DFT results

Cr1 S2 Se2 Ta1 (P3m1, trigonal), biaxially strained by -0.75% in the (0001) plane
functional: rev-vdW-DF2
strain normal to the (0001) plane: 0.307 %

BiNbO4 (I-4m2)
functional: PBE
formation energy: -2.02 eV per atom

Pd1 Pt1 Se4 (P21/c, monoclinic), +3% [010] uniaxial strain, lateral dimensions fixed
functional: rev-vdW-DF2
theoretical smallest direct gap: 0.692 eV

Al8 As10 Ga1 In1 (Cm, monoclinic)
functional: PBE
volume: 24.1 Å³ per atom

Cr2 Cs1 F8 Rb1 (Pmmn, orthorhombic)
functional: PBE+U
formation energy: -3.10 eV per atom

CdMn2ZnTe4 (R3m), +1.6% uniaxial strain along [11-20]
functional: PBE
magnetic moment: 1.25 μB per atom

N2 V1 Zr1 (Pmmm, orthorhombic)
functional: SevenNet-0 (machine-learned potential)
formation energy: -1.24 eV per atom

LaPd2Si3 (P6/mmm)
functional: PBEsol
volume: 16.9 Å³ per atom

Mo3SnS5Se3 (P3m1)
functional: optB88-vdW
volume: 20.8 Å³ per atom

MgCd2ZnS4 (P3m1)
functional: PBEsol
volume: 22.8 Å³ per atom

zinc-blende ZnS (F-43m, cubic), uniaxial [001] strain of +1.6%
functional: PBEsol
volume: 19.3 Å³ per atom
experiment: unstrained ZnS (F-43m): volume = 20.51 Å³/atom (diffraction)

Au1 Pd1 Ti2 (Pmm2, orthorhombic), uniaxial [001] strain of -0.75%
functional: PBE
volume: 16.3 Å³ per atom